Calculated properties

Crystal	Space group	System	Functional	Remark	Result	measured
rock-salt SnTe	Fm-3m, cubic	-	PBE	-	Hill-averaged shear modulus GH 28.18 GPa; Young's modulus (Voigt–Reuss–Hill average) 68.76 GPa; elastic stiffness c11 117.0 GPa; elastic stiffness c12 2.92 GPa; elastic stiffness c44 16.83 GPa; Hill-averaged Poisson ratio 0.220	shear modulus 19.7 GPa (ultrasonic pulse echo), Young's modulus 51.2 GPa (ultrasonic pulse echo), C11 109.3 GPa (cubic, 293 K), C12 7.5 GPa (298 K), C44 11.72 GPa (298 K), Poisson's ratio 0.267 (isotropic average of measured elastic constants)
N3Nb2V	P-62m, hexagonal	-	optB88-vdW	-	calculated bandgap energy 0.0 eV	-
AlGa5N6	P3m1, trigonal	biaxially strained by -3.6% in the (10-10) plane	HSE06@PBE	-	calculated Eg (direct) 3.458 eV	-
CI4Pb4	I4/mmm, tetragonal	in the unit cell of Ca4CI4	LDA	-	average DOS within approximately ±0.2 eV of the Fermi level 0.262 states/eV per atom	-
Br2Ca	-	2D sheet	PBE0@PBE	-	conduction band minimum below the vacuum level 1.6 eV	-
MoS2	-	2D sheet, in-plane strain: -0.8%, biaxial	PBEsol	-	conduction band minimum below the vacuum level 4.0 eV	-
A-type O3Y2	P-3m1, trigonal	biaxially strained by +1% in the (11-20) plane	MS2	-	atomic volume 14 Å³/atom	unstrained O3Y2 (Ia-3): volume 14.87 Å³/atom (diffraction)
galena (PbS)	Fm-3m, cubic	[001]–[110] shear strain: +3.6%	r2SCAN+SOC	without LO-TO splitting	top zone-centre optical mode 28 cm-1	unstrained PbS (Fm-3m): highest zone-centre phonon 65 cm⁻¹ (at 300 K)